{"compound": "K", "space_group": "Im-3m", "method": "DFT-PBEsol", "remark": "doubtful", "unit-cell parameter a [Å]": 5.210, "average distance from each atom to its closest neighbor [Å]": 4.512, "shortest K nearest-neighbor distance [Å]": 4.512, "experiment": "a = 5.321 Å (cI2, 298 K)"}
{"compound": "BaAlGeH", "space_group": "No. 156", "system": "uniaxial strain ∥ [0001]: -1.6%", "method": "DFT-PBEsol", "unit-cell parameter a [Å]": 4.342, "cell parameter along the c axis [Å]": 5.021, "D_calc [g cm⁻³]": 4.820, "average distance from each atom to its closest neighbor [Å]": 2.148, "shortest bond length from H to its first coordination sphere [Å]": 1.739, "distance from H to its farthest first-shell neighbor [Å]": 1.739, "experiment": "unstrained BaAlGeH (P3m1): a = 4.344 Å (295 K, powder X-ray diffraction)"}
{"compound": "zinc-blende InP", "space_group": "F-43m", "method": "DFT-PBEsol", "unit-cell parameter a [Å]": 5.874, "D_calc [g cm⁻³]": 4.779, "average distance from each atom to its closest neighbor [Å]": 2.543, "shortest bond length from P to its first coordination sphere [Å]": 2.543, "distance from P to its farthest first-shell neighbor [Å]": 2.543, "experiment": "a = 5.87 Å (cubic, single crystal), density = 4.79 g/cm³ (300 K)"}
{"compound": "Na2O", "space_group": "Fm-3m", "system": "at 2.5 GPa", "method": "DFT-PBEsol", "unit-cell parameter a [Å]": 5.445, "D_calc [g cm⁻³]": 2.551, "average distance from each atom to its closest neighbor [Å]": 2.358, "shortest bond length from Na to its first coordination sphere [Å]": 2.358, "distance from Na to its farthest first-shell neighbor [Å]": 2.358, "change in cell volume [%]": -4.511, "experiment": "Na2O (Fm-3m) at ambient pressure: density = 2.395 g/cm³; Na2O (cF12, Fm-3m) at ambient pressure: a = 5.56 Å"}
{"compound": "chalcopyrite GaAlAs2", "space_group": "I-42d", "method": "DFT-PBEsol", "unit-cell parameter a [Å]": 5.671, "cell parameter along the c axis [Å]": 11.35, "D_calc [g cm⁻³]": 4.488, "average distance from each atom to its closest neighbor [Å]": 2.455}
{"compound": "zircon (ZrSiO4)", "system": "under an applied pressure of 5 GPa", "method": "DFT-PBEsol", "unit-cell parameter a [Å]": 6.563, "cell parameter along the c axis [Å]": 5.957, "D_calc [g cm⁻³]": 4.746, "average distance from each atom to its closest neighbor [Å]": 1.705, "shortest bond length from Si to its first coordination sphere [Å]": 1.625, "distance from Si to its farthest first-shell neighbor [Å]": 1.625, "experiment": "ZrSiO4 (zircon, I41/amd) at ambient pressure: a = 6.61, c = 5.98 Å, density = 4.6 g/cm³ (pycnometry)"}
{"compound": "rhombohedral Sb", "space_group": "R-3m", "system": "-1% biaxial strain in the (0001) plane", "method": "DFT-PBEsol", "unit-cell parameter a [Å]": 4.279, "cell parameter along the c axis [Å]": 11.19, "D_calc [g cm⁻³]": 6.835, "average distance from each atom to its closest neighbor [Å]": 2.913, "shortest bond length from Sb to its first coordination sphere [Å]": 2.913, "distance from Sb to its farthest first-shell neighbor [Å]": 3.300, "experiment": "unstrained Sb (rhombohedral, R-3m): a = 4.307, c = 11.273 Å (hexagonal axes); unstrained Sb (α, R-3m): density = 6.68 g/cm³"}
{"compound": "zinc-blende CdS", "space_group": "No. 216", "system": "(111) plane strained biaxially by -0.75%", "method": "DFT-PBEsol", "unit-cell parameter a [Å]": 5.818, "D_calc [g cm⁻³]": 4.873, "average distance from each atom to its closest neighbor [Å]": 2.519, "shortest bond length from Cd to its first coordination sphere [Å]": 2.519, "distance from Cd to its farthest first-shell neighbor [Å]": 2.521, "ε_⊥ (normal to the (111) plane) [%]": 0.636, "experiment": "unstrained CdS (F-43m): a = 5.832 Å (X-ray diffraction); unstrained CdS (cubic, F-43m): density = 4.83 g/cm³ (298 K)"}
{"compound": "GaAlN2", "space_group": "No. 156", "system": "(11-20) plane strained biaxially by +1%", "method": "DFT-PBEsol", "unit-cell parameter a [Å]": 3.167, "cell parameter along the c axis [Å]": 5.151, "D_calc [g cm⁻³]": 4.666, "average distance from each atom to its closest neighbor [Å]": 1.919, "shortest bond length from Ga to its first coordination sphere [Å]": 1.941, "distance from Ga to its farthest first-shell neighbor [Å]": 1.975}
{"compound": "AgAlO2", "space_group": "P63/mmc", "system": "at 4 GPa", "method": "DFT-PBEsol", "unit-cell parameter a [Å]": 2.857, "cell parameter along the c axis [Å]": 12.12, "D_calc [g cm⁻³]": 6.469, "average distance from each atom to its closest neighbor [Å]": 1.948, "shortest bond length from O to its first coordination sphere [Å]": 1.907, "distance from O to its farthest first-shell neighbor [Å]": 2.073, "experiment": "AgAlO2 (P63/mmc) at ambient pressure: a = 2.896, c = 12.219 Å (diffraction)"}
{"compound": "tetragonal CsO2", "method": "DFT-r2SCAN", "unit-cell parameter a [Å]": 4.369, "cell parameter along the c axis [Å]": 7.241, "D_calc [g cm⁻³]": 3.962, "average distance from each atom to its closest neighbor [Å]": 1.871, "shortest bond length from O to its first coordination sphere [Å]": 1.328, "distance from O to its farthest first-shell neighbor [Å]": 1.328, "experiment": "a = 6.28 Å (C11, face-centred tetragonal cell), density = 3.8 g/cm³ (tetragonal, X-ray density, powder X-ray diffraction)"}
{"compound": "Ti2RuAl", "space_group": "P4/mmm", "method": "DFT-PBEsol", "unit-cell parameter a [Å]": 3.113, "cell parameter along the c axis [Å]": 6.147, "D_calc [g cm⁻³]": 6.239, "average distance from each atom to its closest neighbor [Å]": 2.660}
{"compound": "c-BN", "method": "DFT-PBEsol", "unit-cell parameter a [Å]": 3.608, "D_calc [g cm⁻³]": 3.510, "average distance from each atom to its closest neighbor [Å]": 1.562, "shortest B nearest-neighbor distance [Å]": 1.562, "experiment": "a = 3.615 Å (cubic (fcc)), density = 3.43 g/cm³ (cubic (cBN), 293 K)"}
{"compound": "KO3Br", "space_group": "No. 160", "system": "under an applied pressure of 3 GPa", "method": "DFT-r2SCAN", "unit-cell parameter a [Å]": 5.835, "D_calc [g cm⁻³]": 3.642, "average distance from each atom to its closest neighbor [Å]": 1.908, "shortest bond length from K to its first coordination sphere [Å]": 2.852, "distance from K to its farthest first-shell neighbor [Å]": 2.952, "change in cell volume [%]": -9.280, "experiment": "KO3Br (KO3Br type, R3m) at ambient pressure: a = 6.015, c = 8.142 Å; KO3Br (R3m) at ambient pressure: density = 3.24 g/cm³"}
{"compound": "shandite-type Ni3Sn2S2", "space_group": "No. 166", "system": "(0001) plane strained biaxially by +1.5%", "method": "DFT-PBEsol", "unit-cell parameter a [Å]": 5.506, "cell parameter along the c axis [Å]": 12.90, "D_calc [g cm⁻³]": 7.024, "average distance from each atom to its closest neighbor [Å]": 2.318, "shortest bond length from S to its first coordination sphere [Å]": 2.159, "distance from S to its farthest first-shell neighbor [Å]": 2.159, "experiment": "unstrained Ni3Sn2S2 (R-3m): a = 5.471, c = 13.209 Å (powder neutron diffraction at room temperature); unstrained Ni3Sn2S2 (rhombohedral, R-3m): density = 6.97 g/cm³ (calculated from X-ray cell)"}
{"compound": "Ge2Si", "space_group": "I41/amd", "method": "DFT-PBEsol", "unit-cell parameter a [Å]": 3.948, "cell parameter along the c axis [Å]": 16.74, "D_calc [g cm⁻³]": 4.414, "average distance from each atom to its closest neighbor [Å]": 2.403}